Calculated properties

LDA predicts that HfTiGeSi3 (space group C2) ([001]–[010] shear strain: +3%) has an average distance from each atom to its closest neighbor of 2.570 angstrom, a shortest Si–X distance (X in the first shell) of 2.548 angstrom and a largest Si–ligand distance in the first coordination shell of 3.347 angstrom.
PBE predicts that a sheet of zirconium titanium tin sulfide ZrTiSn2S8 (both in-plane lattice constants changed by +1.5%) has a hole effective mass (harmonic mean over directions) of 0.713 mₑ, a strain energy per atom of 4.111 meV atom⁻¹ and a mean normal membrane stress (tension positive) of 1.095 N/m.
LDA predicts that the tin germanide SnGe (space group I-4m2) (4 GPa) has a DOS within ~0.2 eV of E_F of 0.396 states/eV per atom and a Fermi-surface average of v_F of 13.29 10⁵ m/s.
PBE gives SrAgOF (space group P4/nmm) (at 8 GPa) a lattice parameter a of 3.726 angstrom, a c of 8.425 angstrom, a theoretical density of 6.543 g/cm3, an average distance from each atom to its closest neighbor of 2.442 angstrom, a shortest F–X distance (X in the first shell) of 2.395 angstrom and a largest F–ligand distance in the first coordination shell of 2.635 angstrom.
MACE-MPA-0 (machine-learned potential) gives cubic perovskite NiAgF3 (space group Pm-3m) a bulk modulus B_0 of 97 GPa.
r2SCAN gives zircon-type LuPO4 (remark: without LO-TO splitting) a maximum zone-center phonon frequency (no LO-TO splitting) of 1068 cm⁻¹. Experiment gives it a highest zone-centre phonon of 1067 cm⁻¹ (295 K, micro-Raman).
CHGNet 0.3.0+D3(BJ) (machine-learned potential) predicts that rhombohedral LaAlO3 (space group R-3c) (+3% biaxial strain in the (11-20) plane, other dimensions held) has a strain energy per atom of 24.27 meV atom⁻¹ and a mean in-plane stress σ_∥ (positive = tensile) of 11.29 GPa.
PET-OMAD-S (machine-learned potential) gives TaNbN2 (space group Amm2) (Amm2 order with 58% unlike pairs) a formation energy from the elements of -1.36 eV atom⁻¹.
SevenNet-l3i5 (machine-learned potential) predicts that Mg2Ge3O8 (space group P63mc) (remark: without LO-TO splitting) has a maximum zone-center phonon frequency (no LO-TO splitting) of 733 cm⁻¹.
MS2 predicts that CsCl-type CuZr has a DOS within ~0.2 eV of E_F of 1.375 states/eV per atom.
PBEsol gives Sc3AuN (space group Pm-3m) a DOS within ~0.2 eV of E_F of 1.315 states/eV per atom.
PBE predicts that MgMnZnN3 (space group Cc) (-2.4% biaxial strain in the (100) plane) has a lattice parameter a of 9.920 angstrom, a b-axis lattice constant of 5.486 angstrom, a c of 5.056 angstrom, a theoretical density of 4.506 g/cm3, an average distance from each atom to its closest neighbor of 1.855 angstrom and a shortest Mg–X distance (X in the first shell) of 2.068 angstrom.